When Ba2RuZnO6 (Fm-3m) (+2% uniaxial strain along [111]) is calculated with GGA-PBEsol (remark: not the ground state), the volume is 13 Å³ per atom. We ran PET-OMat-S+D3(BJ) (machine-learned potential) on brookite titanium(IV) oxide (No. 61) (uniaxial strain ε = +0.8% along [001]) and found that its volume is 11 Å³ per atom. When unstrained TiO2 (Pbca) is measured, the volume is 10.72 Å³/atom (diffraction). When ZrTa2Rh9 (P-3m1) (+2% uniaxial strain along [11-20]) is calculated with GGA-PBEsol, the volume is 15 Å³ per atom. When the In-Bi-Pt compound In$_{3}$BiPt (No. 8) is calculated with SG4, the volume is 26 Å³ per atom. We ran HSEsol+SOC on the Ti-V compound Ti$_{2}$V (No. 63) and found that its volume is 15 Å³ per atom. When NaBeP (sodium beryllium phosphide) (No. 129) is calculated with LAK, the volume is 15 Å³ per atom. When Ta$_{2}$TiWC$_{2}$ (tantalum titanium tungsten carbide) (No. 156) is calculated with rSCAN, the volume is 13 Å³ per atom. When the Ni-Au-Cu-Sn compound NiAu$_{2}$CuSn$_{2}$ (No. 71) (uniaxial strain ε = +2.25% along [001]) is calculated with PET-OMat-S (machine-learned potential), the volume is 18 Å³ per atom.